Q: What does DFT (PBEsol) give for WCrCN (P3m1) (remark: without LO-TO splitting)?
A: The highest Γ-point phonon frequency is 726 cm-1.

Q: What does PET-OMAD-S (machine-learned potential) give for tetragonal WSi2 (+2.4% strain applied along the [110] axis) (remark: without LO-TO splitting)?
A: The highest Γ-point phonon frequency is 428 cm-1.
Measurements on WSi2 (I4/mmm) find a highest zone-centre phonon of 450 cm⁻¹ (film, Raman scattering).

Q: What does DFT (PBE) give for Zn2SSe (P3m1) ((0001) biaxial strain, ε = -1.5%) (remark: without LO-TO splitting)?
A: The highest Γ-point phonon frequency is 290 cm-1.

Task: estimate the MACE-MPA-0 (machine-learned potential) result for CoIrRuNb (Pmmm) (remark: without LO-TO splitting).
Answer: highest Γ-point phonon frequency 200 cm-1

Q: What does DFT-LDA give for Ge7Si (Pmm2) ((100) biaxial strain, ε = -1.5%) (remark: without LO-TO splitting)?
A: The highest Γ-point phonon frequency is 407 cm-1.

Q: What does DFT (PBEsol) give for a 2D slab of BiTeCl (+0.8% uniaxial strain along the shortest lattice vector) (remark: without LO-TO splitting)?
A: The highest Γ-point phonon frequency is 191 cm-1.

Q: What does DFT (PBEsol) give for InP (+1% strain applied along the [111] axis) (remark: without LO-TO splitting)?
A: The highest Γ-point phonon frequency is 294 cm-1.
As measured, unstrained InP (zinc blende, F-43m) has a highest zone-centre phonon of 302 cm⁻¹ (confocal micro-Raman).

Q: What does vdW-DF2 give for PdCd3 (Pm-3m) (remark: without LO-TO splitting)?
A: The highest Γ-point phonon frequency is 142 cm-1.